First-principles data

| crystal | space group | system | functional | result | experiment |
|---|---|---|---|---|---|
| Ag2 Ga1 Ge1 La1 | P4/nmm | (1 0 3) surface plane | DFT (r2SCAN) | work function 4.02 eV | - |
| Ag1 As1 Sr1 | P6$_{3}$/mmc | - | DFT (r2SCAN) | density 6.02 g/cm³; energy above competing phases -64 meV/atom; cohesive energy 3.43 eV/atom | - |
| LaNbSi | P4/nmm | no spin | DFT (r2SCAN) | volume 23.2 Å³ per atom | - |
| gallium(III) phosphide (GaP) | - | - | r²SCAN+rVV10 | volume 20.1 Å³ per atom | volume 20.24 Å³/atom (diffraction) |